Calculated properties

Ti2AlN MAX phase
functional: r²SCAN+D4
heat of formation: -1.33 eV atom⁻¹

AlB2-type chromium diboride
functional: BEEF-vdW, with its ensemble's spread
heat of formation: -0.36 eV atom⁻¹
measured: formation enthalpy = -130 kJ/mol (298 K)

KInSe2 [C2/c]
functional: r²SCAN
heat of formation: -1.11 eV atom⁻¹

C15 PrPt2
functional: B3LYP
heat of formation: -1.20 eV atom⁻¹

Nb5Ge3 [I4/mcm]
functional: BEEF-vdW, with its ensemble's spread
heat of formation: -0.46 eV atom⁻¹

AgBiP2Se6 [R-3]
functional: RPBE
remark: it relaxed far from the starting structure
heat of formation: -0.18 eV atom⁻¹

CdSc2S4 [Fd-3m]
functional: vdW-DF3-opt2
heat of formation: -1.66 eV atom⁻¹

RbY(TeO3)2 [Pnma]
functional: HSE
heat of formation: -1.90 eV atom⁻¹

RhGa3 [P42/mnm]
functional: r²SCAN
heat of formation: -0.43 eV atom⁻¹
measured: formation enthalpy = -179.6 kJ/mol (powder, high-temperature direct synthesis calorimetry)

NaSmP2S6 [P21/c]
functional: HSEsol
heat of formation: -1.07 eV atom⁻¹

orthorhombic perovskite strontium plumbate
functional: r²SCANh
heat of formation: -1.91 eV atom⁻¹
measured: formation enthalpy = -949.4 kJ/mol (powder, 298.15 K, isoperibol solution calorimetry in 6M HCl)

YVO4 [I41/amd]
functional: HSEsol
heat of formation: -3.22 eV atom⁻¹

spinel tin nitride
functional: HSE06+D3
heat of formation: 0.05 eV atom⁻¹

Rb(H2SeO3)(HSeO3) [P212121]
functional: vdW-DF-cx
heat of formation: -1.08 eV atom⁻¹

double perovskite barium magnesium tungstate [Fm-3m]
functional: BEEF-vdW
heat of formation: -2.80 eV atom⁻¹

coulsonite (FeV2O4)
functional: r²SCAN
heat of formation: -2.31 eV atom⁻¹